AlBN<sub>2</sub> (Pmm2, orthorhombic), at p = 6 GPa by r2SCAN+rVV10 → cell length a 2.730 angstrom, b lattice parameter 5.674 angstrom, length of lattice vector c 4.978 angstrom, density ρ 2.834 g/cc, average nearest-neighbor distance ⟨d<sub>NN</sub>⟩ 1.526 angstrom, shortest N–neighbor distance in the first coordination shell 1.401 angstrom
Ba<sub>2</sub>ZnS<sub>3</sub> (Pnma, orthorhombic), -1% (001) biaxial strain by GGA-PBE → cell length a 12.04 angstrom, b lattice parameter 4.216 angstrom, length of lattice vector c 12.84 angstrom, density ρ 4.444 g/cc, average nearest-neighbor distance ⟨d<sub>NN</sub>⟩ 2.643 angstrom, shortest Zn–neighbor distance in the first coordination shell 2.334 angstrom; vs expt.: Ba2ZnS3 (Pnma): a = 12.05, b = 4.21, c = 12.65 Å (diffraction, on the paper's own axes); unstrained Ba2ZnS3 (orthorhombic, Pnma): density 4.52 g/cm³ (calculated from lattice parameters)
gamma-Ge<sub>3</sub>N<sub>4</sub> (Fd-3m, cubic) by GGA-PBEsol → cell length a 8.230 angstrom, density ρ 6.529 g/cc, average nearest-neighbor distance ⟨d<sub>NN</sub>⟩ 1.924 angstrom, shortest interatomic distance involving Ge 1.897 angstrom; vs expt.: a = 8.213 Å (powder, X-ray diffraction), density 6.57 g/cm³ (γ, spinel)
TiIrO<sub>4</sub> (Cmmm, orthorhombic), uniaxial strain ∥ [001]: +1% by GGA-PBEsol → cell length a 6.393 angstrom, b lattice parameter 6.422 angstrom, length of lattice vector c 3.091 angstrom, density ρ 7.959 g/cc, average nearest-neighbor distance ⟨d<sub>NN</sub>⟩ 1.970 angstrom, shortest Ir–neighbor distance in the first coordination shell 1.968 angstrom
ZrTaNb4N6 (C2/m), +2% biaxial strain in the (100) plane by r²SCAN → cell length a 16.02 angstrom, b lattice parameter 3.194 angstrom, length of lattice vector c 5.544 angstrom, density ρ 8.994 g/cc, average nearest-neighbor distance ⟨d<sub>NN</sub>⟩ 2.209 angstrom, shortest Zr–neighbor distance in the first coordination shell 2.189 angstrom
NiCu<sub>4</sub>Zn<sub>5</sub> (P4/mmm, tetragonal), -1.6% (001) biaxial strain by GGA-PBE → cell length a 2.680 angstrom, length of lattice vector c 17.93 angstrom, density ρ 8.250 g/cc, average nearest-neighbor distance ⟨d<sub>NN</sub>⟩ 2.597 angstrom, shortest Zn–neighbor distance in the first coordination shell 2.532 angstrom, maximum first-shell Zn–neighbour separation r<sub>max</sub> 2.680 angstrom
Na<sub>4</sub>MgAu (I422, tetragonal), -1.5% (110) biaxial strain by GGA-PBEsol → cell length a 7.809 angstrom, length of lattice vector c 5.315 angstrom, density ρ 3.211 g/cc, average nearest-neighbor distance ⟨d<sub>NN</sub>⟩ 3.030 angstrom, shortest Mg–neighbor distance in the first coordination shell 2.657 angstrom, maximum first-shell Mg–neighbour separation r<sub>max</sub> 2.657 angstrom
TaGe2Sb (R3m), +1% biaxial strain in the (0001) plane by r²SCAN → cell length a 3.764 angstrom, length of lattice vector c 20.60 angstrom, density ρ 8.831 g/cc, average nearest-neighbor distance ⟨d<sub>NN</sub>⟩ 2.656 angstrom, shortest Ge–neighbor distance in the first coordination shell 2.566 angstrom, maximum first-shell Ge–neighbour separation r<sub>max</sub> 2.661 angstrom
Mo<sub>2</sub>S<sub>3</sub>Se (P3m1, trigonal) by PBE+D3(BJ) → cell length a 3.179 angstrom, length of lattice vector c 12.23 angstrom, density ρ 5.694 g/cc, average nearest-neighbor distance ⟨d<sub>NN</sub>⟩ 2.421 angstrom, shortest Se–neighbor distance in the first coordination shell 2.518 angstrom, maximum first-shell Se–neighbour separation r<sub>max</sub> 2.518 angstrom
TiSi<sub>3</sub>O<sub>8</sub> (C2/m, monoclinic) by GGA-PBE → cell length a 8.632 angstrom, b lattice parameter 5.560 angstrom, length of lattice vector c 4.341 angstrom, density ρ 4.147 g/cc, average nearest-neighbor distance ⟨d<sub>NN</sub>⟩ 1.799 angstrom, ∠(a, c) of the conventional cell 90.84 °
SrPbF<sub>4</sub> (R-3m, rhombohedral), +2% (0001) biaxial strain by GGA-PBE → cell length a 4.281 angstrom, length of lattice vector c 20.11 angstrom, density ρ 5.788 g/cc, average nearest-neighbor distance ⟨d<sub>NN</sub>⟩ 2.539 angstrom, shortest Sr–neighbor distance in the first coordination shell 2.510 angstrom, maximum first-shell Sr–neighbour separation r<sub>max</sub> 2.593 angstrom
HfZrTi<sub>2</sub>Ge<sub>4</sub>Si<sub>4</sub> (C2, monoclinic), uniaxial strain ∥ [100]: +1.2% by GGA-PBEsol → cell length a 8.946 angstrom, b lattice parameter 8.549 angstrom, length of lattice vector c 4.985 angstrom, density ρ 6.693 g/cc, average nearest-neighbor distance ⟨d<sub>NN</sub>⟩ 2.644 angstrom, shortest Hf–neighbor distance in the first coordination shell 2.662 angstrom